GGA-PBEsol predicts that FeCo₂Zn in Fm3̄m, cubic has a C12 of 184.9 GPa, a C44 of 156.9 GPa, a maximum local spin moment of 2.623 Bohr magnetons and a ν_H of 0.321. GGA-PBEsol gives C15 YbCo₂ (remark: doubtful; without LO-TO splitting) a highest-frequency Γ mode without LO–TO splitting of 275 cm^-1. HSE predicts that YRuO3 in Pnma (+2.4% biaxial strain in the (010) plane) has a maximum local spin moment of 0.699 Bohr magnetons, an elastic strain energy of 15.53 meV atom⁻¹ and a mean in-plane stress σ_∥ (positive = tensile) of 8.940 GPa. As measured, unstrained YRuO3 (Pnma) has an ordered moment of 0.33 μB (for Ru, 1.7 K, neutron powder diffraction). GGA-PBEsol gives Ti₂N (dititanium nitride) in P3̄m1, trigonal a V/N of 12.1 Å^3/atom. Measurements on Ti2N (I41/amd) find a volume of 12.58 Å³/atom (diffraction). r²SCAN predicts that Tl₃AsSe₃ (thallium arsenic selenide) in R3m, rhombohedral (at 1.5 GPa) has a lowest q = 0 optical phonon frequency ν_opt (minus sign if imaginary) of 18.70 cm^-1, a Tr(κ_L)/3 at room temperature of 0.263 W/m·K, a κ_ph(300 K) perpendicular to the c axis of 0.267 W/m·K, a κ_L,c(300 K) of 0.255 W/m·K and an average lattice thermal conductivity of the isotopically pure crystal at room temperature of 0.263 W/m·K. Measurements on Tl3AsSe3 (R3m) at ambient pressure find a thermal conductivity of 0.35 W/(m K) (295 K). DFT-LDA gives CdInBiTe in R3m, rhombohedral a V/N of 35.1 Å^3/atom. AM05 predicts that Mo₂CuRh in Pmm2, orthorhombic has an E_form of 0.02 eV per atom. GGA-PBEsol predicts that Mg₂YAg₃ in P4/mmm, tetragonal has a lowest q = 0 optical phonon frequency ν_opt (minus sign if imaginary) of 74.84 cm^-1, a phonon resistivity ρ_ph perpendicular to c at room temperature of 11.59 μΩ·cm, a phonon resistivity ρ_ph parallel to c at room temperature of 13.99 μΩ·cm, an EPC constant λ of 0.368 and an electron mean free path at room temperature of 9.461 nm. vdW-DF-cx predicts that ordered Sn₀.₂₅Si₁.₂₅Ge₀.₅C in P3m1, trigonal (remark: doubtful: it includes the strain energy of another functional's geometry) has an E_form of 0.32 eV per atom. HISS gives CdCN₂ (cadmium cyanamide) in I4̄2d, tetragonal ((100) in-plane biaxial strain of +1.5%, no out-of-plane cell relaxation) a calculated minimum direct band gap of 4.721 eV, an elastic strain energy of 4.203 meV atom⁻¹ and a mean in-plane stress σ_∥ (positive = tensile) of 2.601 GPa. HSE gives LiLa₂CuO₂S₂ in P4̄m2, tetragonal ((100) in-plane biaxial strain of +1.6%, no out-of-plane cell relaxation) a calculated band gap of 3.27 eV. PET-OMAD-S (machine-learned potential) predicts that Al3B3P4As2 in P3m1 has a K_0 of 99 GPa.